Calculated properties

[HSE06+D3] LiTlO in Pmmn: unit-cell edge length a = 3.305 Å, lattice parameter b = 3.525 Å, c lattice constant = 8.438 Å, mass per unit volume = 7.681 g/cm3, average nearest-neighbor distance = 2.069 Å, shortest Tl nearest-neighbor distance = 2.365 Å
[DFT (PBEsol)] BeZnTe2 in P-4m2, +0.75% biaxial strain in the (001) plane: unit-cell edge length a = 4.150 Å, c lattice constant = 5.836 Å, mass per unit volume = 5.446 g/cm3, average nearest-neighbor distance = 2.503 Å, shortest Be–neighbor distance in the first coordination shell = 2.468 Å, maximum first-shell Be–neighbour separation r_max = 2.468 Å
[r2SCAN+D3(BJ)] HfTiVSe6 in Cm, +1.5% axial strain in the [010] direction: unit-cell edge length a = 13.57 Å, lattice parameter b = 3.625 Å, c lattice constant = 8.681 Å, mass per unit volume = 6.135 g/cm3, average nearest-neighbor distance = 2.548 Å, shortest Hf–neighbor distance in the first coordination shell = 2.617 Å
[DFT (PBEsol)] manganous sulfide (MnS) in P4_2/mnm, under 10 GPa pressure: unit-cell edge length a = 6.525 Å, c lattice constant = 2.977 Å, mass per unit volume = 4.559 g/cm3, average nearest-neighbor distance = 2.164 Å, shortest Mn–neighbor distance in the first coordination shell = 2.163 Å, maximum first-shell Mn–neighbour separation r_max = 2.181 Å [experiment: MnS (halite type, Fm-3m) at ambient pressure: density = 4.076 g/cm³ (X-ray density)]
[HSE06 hybrid DFT] Ag2Zn2AlGaTe6 in P1: unit-cell edge length a = 7.624 Å, lattice parameter b = 7.626 Å, c lattice constant = 7.685 Å, mass per unit volume = 5.523 g/cm3, average nearest-neighbor distance = 2.646 Å
[DFT (PBEsol)] PdAuAgSn2 in P3m1: unit-cell edge length a = 4.515 Å, c lattice constant = 5.693 Å, mass per unit volume = 10.72 g/cm3, average nearest-neighbor distance = 2.732 Å
[r2SCAN meta-GGA] MgCdHg2Se4 in P-1: unit-cell edge length a = 4.623 Å, lattice parameter b = 7.057 Å, c lattice constant = 13.45 Å, mass per unit volume = 6.595 g/cm3, average nearest-neighbor distance = 2.530 Å, shortest Hg–neighbor distance in the first coordination shell = 2.495 Å
[r2SCAN meta-GGA] PtPdV6Si4 in Pm: unit-cell edge length a = 5.252 Å, lattice parameter b = 4.036 Å, c lattice constant = 7.600 Å, mass per unit volume = 7.443 g/cm3, average nearest-neighbor distance = 2.466 Å, angle β between the conventional lattice vectors a and c = 94.84 deg
[r2SCAN meta-GGA] LaTa3O9 in Pnma: unit-cell edge length a = 6.588 Å, lattice parameter b = 7.686 Å, c lattice constant = 12.53 Å, mass per unit volume = 8.644 g/cm3, average nearest-neighbor distance = 1.998 Å [experiment: a = 6.543, b = 7.649, c = 12.583 Å (diffraction, on the paper's own axes)]
[r2SCAN+D3(BJ)] C7H4Br2O in P2_1/m: unit-cell edge length a = 3.985 Å, lattice parameter b = 14.76 Å, c lattice constant = 6.049 Å, mass per unit volume = 2.468 g/cm3, average nearest-neighbor distance = 1.262 Å, angle β between the conventional lattice vectors a and c = 93.98 deg
[r2SCAN meta-GGA] YWN3 in R3c: unit-cell edge length a = 5.551 Å, c lattice constant = 13.78 Å, mass per unit volume = 8.527 g/cm3, average nearest-neighbor distance = 1.977 Å
[DFT (PBEsol)] Fe6B3N2 in R-3m, under 6 GPa pressure: unit-cell edge length a = 3.264 Å, c lattice constant = 32.73 Å, mass per unit volume = 6.525 g/cm3, average nearest-neighbor distance = 1.835 Å, mean first-shell distance at the B site = 1.974 Å
[r2SCAN+rVV10] mercuric cyanamide (HgCN2) in P2_1/c, under 4 GPa pressure: unit-cell edge length a = 5.505 Å, lattice parameter b = 7.042 Å, c lattice constant = 6.276 Å, mass per unit volume = 7.316 g/cm3, average nearest-neighbor distance = 1.436 Å, shortest Hg–neighbor distance in the first coordination shell = 2.090 Å [experiment: HgCN2 (P21/c): a = 5.552 Å (diffraction by Liu et al., on the paper's own axes)]
[HSE06 hybrid DFT] In2TaPO8 in Cmmm, under 6 GPa pressure: unit-cell edge length a = 6.460 Å, lattice parameter b = 6.642 Å, c lattice constant = 6.002 Å, mass per unit volume = 7.344 g/cm3, average nearest-neighbor distance = 1.822 Å, average nearest-neighbor distance at the 6-coordinate In site = 2.116 Å
[r2SCAN+D3(BJ)] KOsOCl4 in C2/m, -0.8% uniaxial strain along [010]: unit-cell edge length a = 12.16 Å, lattice parameter b = 3.676 Å, c lattice constant = 7.247 Å, mass per unit volume = 4.182 g/cm3, average nearest-neighbor distance = 2.313 Å, shortest O–neighbor distance in the first coordination shell = 1.838 Å
[HSE06 hybrid DFT] BaAg2SiSe2Te2 in Fmm2, +2% axial strain in the [001] direction: unit-cell edge length a = 10.12 Å, lattice parameter b = 10.63 Å, c lattice constant = 8.827 Å, mass per unit volume = 5.556 g/cm3, average nearest-neighbor distance = 2.606 Å, shortest Si–neighbor distance in the first coordination shell = 2.264 Å